Simulation summary

Calculations on InNb3 [P4/mmm] with r²SCAN yield a volume per atom of 19 Å3/atom. Experimentally, InNb3 (Pm-3n) has a volume of 18.64 Å³/atom (diffraction).
Calculations on Cd2HgS6Zn3 [P3m1] (biaxially strained by +1% in the (10-10) plane) with r²SCAN yield a lattice constant c of 19.95 Å, a ρ of 4.969 g/cm³, a mean nearest-neighbour distance of 2.405 Å, a minimum first-shell coordination distance d_min of Zn of 2.327 Å, a largest Zn–ligand distance in the first coordination shell of 2.409 Å and an ε⊥ (normal to the (10-10) plane) of -1.013 %.
Calculations on AlCaLa2 [P4/mmm] with r²SCAN yield a theoretical energy band gap of 0.0 eV.
Calculations on Ba2H2Se [I4/mmm] with r²SCAN (remark: without LO-TO splitting) yield a top zone-centre optical mode of 857 cm⁻¹.